First-principles data

Within PET-OMAD-S (machine-learned potential), AlMoZn2 [#123] is found to have a C44 of 103.3 GPa, an isotropic Poisson ratio (VRH) of 0.294, a polycrystalline longitudinal sound velocity of 5.565 km s⁻¹, a transverse elastic wave velocity in the polycrystal of 3.007 km s⁻¹ and an elastic Debye temperature θ_D of 414.2 K. Within SevenNet-0 (machine-learned potential), AuTiZn2 [#123] is found to have a C44 of 31.22 GPa and an isotropic Poisson ratio (VRH) of 0.374. Within PET-OMat-S+D3(BJ) (machine-learned potential), CdZnGeS4 [I-4] is found to have a C44 of 33.79 GPa, an isotropic Poisson ratio (VRH) of 0.264, a polycrystalline longitudinal sound velocity of 4.266 km s⁻¹, a transverse elastic wave velocity in the polycrystal of 2.416 km s⁻¹ and an elastic Debye temperature θ_D of 286.5 K. As4BeHgSn2 [#82] was studied in DFT (PBEsol), where its C44 equals 40.80 GPa, its isotropic Poisson ratio (VRH) equals 0.282, its polycrystalline longitudinal sound velocity equals 4.044 km s⁻¹, its transverse elastic wave velocity in the polycrystal equals 2.229 km s⁻¹ and its elastic Debye temperature θ_D equals 253.5 K. Within PET-MAD-S 1.6+D3(BJ) (machine-learned potential), NaYSeTe [R3m] is found to have a C44 of 23.98 GPa, an isotropic Poisson ratio (VRH) of 0.225, a polycrystalline longitudinal sound velocity of 3.829 km s⁻¹, a transverse elastic wave velocity in the polycrystal of 2.281 km s⁻¹ and an elastic Debye temperature θ_D of 248.6 K. Within PET-OMAD-S (machine-learned potential), Cs2MgI2Cl2 [I4/mmm] is found to have a C44 of 1.17 GPa, a highest Γ-point phonon frequency of the simulation cell of 218.1 cm^-1, an energy relative to the composition-weighted average of Cs2MgCl4 and Cs2MgI4 in their I4/mmm forms of -14.11 meV per atom, an isotropic Poisson ratio (VRH) of 0.343, a polycrystalline longitudinal sound velocity of 2.356 km s⁻¹ and a transverse elastic wave velocity in the polycrystal of 1.150 km s⁻¹. Within SevenNet-0 (machine-learned potential), MoTa5 [#164] is found to have a C44 of 21.37 GPa, an isotropic Poisson ratio (VRH) of 0.455, a polycrystalline longitudinal sound velocity of 3.835 km s⁻¹, a transverse elastic wave velocity in the polycrystal of 1.098 km s⁻¹ and an elastic Debye temperature θ_D of 142.8 K. Within hybrid DFT (HSE06), InMgZn [#216] is found to have a C44 of 30.00 GPa, an isotropic Poisson ratio (VRH) of 0.265, a polycrystalline longitudinal sound velocity of 4.020 km s⁻¹, a transverse elastic wave velocity in the polycrystal of 2.273 km s⁻¹ and an elastic Debye temperature θ_D of 268.0 K. GaIn3Sb4 [#121] was studied in PET-OMAD-S (machine-learned potential), where its C44 equals 27.87 GPa, its isotropic Poisson ratio (VRH) equals 0.290, its empirically estimated Vickers hardness equals 3.162 GPa, its polycrystalline longitudinal sound velocity equals 3.531 km s⁻¹, its transverse elastic wave velocity in the polycrystal equals 1.921 km s⁻¹ and its elastic Debye temperature θ_D equals 199.0 K. Within DFT (PBEsol), GaLiNbRh [#216] is found to have a C44 of 122.1 GPa, an isotropic Poisson ratio (VRH) of 0.288, a polycrystalline longitudinal sound velocity of 5.856 km s⁻¹, a transverse elastic wave velocity in the polycrystal of 3.193 km s⁻¹ and an elastic Debye temperature θ_D of 440.6 K. Ta3W [#123] was studied in PET-OMAD-S (machine-learned potential), where its C44 equals 35.28 GPa, its isotropic Poisson ratio (VRH) equals 0.429, its polycrystalline longitudinal sound velocity equals 3.670 km s⁻¹, its transverse elastic wave velocity in the polycrystal equals 1.292 km s⁻¹ and its elastic Debye temperature θ_D equals 169.8 K. InGa2Al2N5 [I-4m2] was studied in PET-OMat-S (machine-learned potential), where its C44 equals 128.8 GPa, its isotropic Poisson ratio (VRH) equals 0.259, its empirically estimated Vickers hardness equals 14.22 GPa, its polycrystalline longitudinal sound velocity equals 7.462 km s⁻¹, its transverse elastic wave velocity in the polycrystal equals 4.253 km s⁻¹ and its elastic Debye temperature θ_D equals 613.6 K. Within DFT (PBEsol), CaGaMgSr [#216] is found to have a C44 of 28.87 GPa, a Drude plasma energy ħω_p averaged over directions of 4.256 eV, a bulk resistivity × MFP, directional mean of 15.33 10⁻¹⁶ Ω m², an isotropic Poisson ratio (VRH) of 0.241, a polycrystalline longitudinal sound velocity of 4.107 km s⁻¹ and a transverse elastic wave velocity in the polycrystal of 2.399 km s⁻¹. Ir2Si [Fm-3m] was studied in DFT-LDA, where its C44 equals 46.94 GPa, its isotropic Poisson ratio (VRH) equals 0.377, its polycrystalline longitudinal sound velocity equals 4.960 km s⁻¹, its transverse elastic wave velocity in the polycrystal equals 2.203 km s⁻¹ and its elastic Debye temperature θ_D equals 304.5 K. AuGaTe2 [#122] was studied in PET-OMat-S+D3(BJ) (machine-learned potential), where its C44 equals 26.02 GPa, its isotropic Poisson ratio (VRH) equals 0.337, its polycrystalline longitudinal sound velocity equals 3.286 km s⁻¹, its transverse elastic wave velocity in the polycrystal equals 1.630 km s⁻¹ and its elastic Debye temperature θ_D equals 175.5 K. Al5CuTi2 [#123] was studied in EAM (force field), where its C44 equals 37.22 GPa, its isotropic Poisson ratio (VRH) equals 0.294, its polycrystalline longitudinal sound velocity equals 5.247 km s⁻¹, its transverse elastic wave velocity in the polycrystal equals 2.832 km s⁻¹ and its elastic Debye temperature θ_D equals 370.6 K. SrPtGa3 [I4mm] was studied in PET-OMAD-S (machine-learned potential), where its C44 equals 32.77 GPa, its isotropic Poisson ratio (VRH) equals 0.328, its polycrystalline longitudinal sound velocity equals 3.696 km s⁻¹, its transverse elastic wave velocity in the polycrystal equals 1.872 km s⁻¹ and its elastic Debye temperature θ_D equals 229.9 K. Within PET-OMat-S (machine-learned potential), AsGaN2Sb2 [#156] is found to have a C44 of 25.49 GPa, an isotropic Poisson ratio (VRH) of 0.388, a polycrystalline longitudinal sound velocity of 3.850 km s⁻¹, a transverse elastic wave velocity in the polycrystal of 1.648 km s⁻¹ and an elastic Debye temperature θ_D of 205.9 K. Within PET-OMat-S+D3(BJ) (machine-learned potential), Cd4S5Te2Zn3 [#160] is found to have a C44 of 13.54 GPa, an isotropic Poisson ratio (VRH) of 0.361, a polycrystalline longitudinal sound velocity of 3.888 km s⁻¹, a transverse elastic wave velocity in the polycrystal of 1.815 km s⁻¹ and an elastic Debye temperature θ_D of 208.1 K. Within Stillinger-Weber (force field), HgTe5Zn4 [#160] is found to have a C44 of 16.23 GPa, an isotropic Poisson ratio (VRH) of 0.333, a polycrystalline longitudinal sound velocity of 3.464 km s⁻¹, a transverse elastic wave velocity in the polycrystal of 1.735 km s⁻¹ and an elastic Debye temperature θ_D of 187.8 K. MnRu2V [#123] was studied in MACE-MPA-0 (machine-learned potential), where its C44 equals 117.3 GPa, its isotropic Poisson ratio (VRH) equals 0.314, its polycrystalline longitudinal sound velocity equals 6.075 km s⁻¹, its transverse elastic wave velocity in the polycrystal equals 3.163 km s⁻¹ and its elastic Debye temperature θ_D equals 441.7 K. Within MACE-MPA-0 (machine-learned potential), Zn3Ru [P63/mmc] is found to have a C44 of 40.46 GPa, an isotropic Poisson ratio (VRH) of 0.342, a polycrystalline longitudinal sound velocity of 4.734 km s⁻¹, a transverse elastic wave velocity in the polycrystal of 2.322 km s⁻¹ and an elastic Debye temperature θ_D of 323.5 K. Experimentally, Ba (Im-3m) has a C44 of 9.5 GPa (300 K, inelastic neutron scattering), a Poisson's ratio of 0.28 (bcc), a longitudinal speed of sound of 2080 m/s (bcc, 293 K), a transverse speed of sound of 1160 m/s (295 K) and a Debye temperature of 109 K (bcc, 298 K, from elastic constants). Ba [#229] was studied in DFT (r2SCAN), where its C44 equals 9.37 GPa, its isotropic Poisson ratio (VRH) equals 0.210, its polycrystalline longitudinal sound velocity equals 2.185 km s⁻¹, its transverse elastic wave velocity in the polycrystal equals 1.323 km s⁻¹ and its elastic Debye temperature θ_D equals 108.3 K. Within MACE-MPA-0 (machine-learned potential), CuNiSn [P4/nmm] is found to have a C44 of 14.20 GPa, an isotropic Poisson ratio (VRH) of 0.386, a polycrystalline longitudinal sound velocity of 3.919 km s⁻¹, a transverse elastic wave velocity in the polycrystal of 1.691 km s⁻¹ and an elastic Debye temperature θ_D of 227.7 K. CdSn4S5 [I4] was studied in DFT (r2SCAN) (remark: doubtful: this method may have relaxed the cell to another structure than the given one), where its C44 equals -4.48 GPa. Within PET-OMAD-S (machine-learned potential), Rb2AuH5 [I4mm] is found to have a C44 of 5.67 GPa, an isotropic Poisson ratio (VRH) of 0.293, a polycrystalline longitudinal sound velocity of 2.228 km s⁻¹, a transverse elastic wave velocity in the polycrystal of 1.206 km s⁻¹ and an elastic Debye temperature θ_D of 149.4 K. Within EAM (force field), AgCu3Pt [#160] is found to have a C44 of 32.18 GPa, an isotropic Poisson ratio (VRH) of 0.379, a polycrystalline longitudinal sound velocity of 3.968 km s⁻¹, a transverse elastic wave velocity in the polycrystal of 1.754 km s⁻¹ and an elastic Debye temperature θ_D of 247.4 K. Within PET-MAD-S 1.6+D3(BJ) (machine-learned potential), NaGeP [P3m1] is found to have a C44 of 26.27 GPa, an isotropic Poisson ratio (VRH) of 0.210, a polycrystalline longitudinal sound velocity of 5.267 km s⁻¹, a transverse elastic wave velocity in the polycrystal of 3.192 km s⁻¹ and an elastic Debye temperature θ_D of 381.2 K. Ga7P3Bi2Sb2 [R3m] was studied in PET-OMAD-S (machine-learned potential), where its C44 equals 22.87 GPa, its isotropic Poisson ratio (VRH) equals 0.296, its polycrystalline longitudinal sound velocity equals 3.914 km s⁻¹, its transverse elastic wave velocity in the polycrystal equals 2.105 km s⁻¹ and its elastic Debye temperature θ_D equals 237.9 K. InLaMgZn2 [#119] was studied in PET-OMat-S (machine-learned potential), where its C44 equals 39.61 GPa, its isotropic Poisson ratio (VRH) equals 0.291, its polycrystalline longitudinal sound velocity equals 3.881 km s⁻¹, its transverse elastic wave velocity in the polycrystal equals 2.105 km s⁻¹ and its elastic Debye temperature θ_D equals 246.3 K. Sc5C [R-3m] was studied in PET-OMAD-S (machine-learned potential), where its C44 equals 20.74 GPa, its isotropic Poisson ratio (VRH) equals 0.271, its polycrystalline longitudinal sound velocity equals 5.587 km s⁻¹, its transverse elastic wave velocity in the polycrystal equals 3.130 km s⁻¹ and its elastic Debye temperature θ_D equals 378.3 K. Within DFT (PBEsol), AsBiO6RaSr [#146] is found to have a C44 of 25.21 GPa.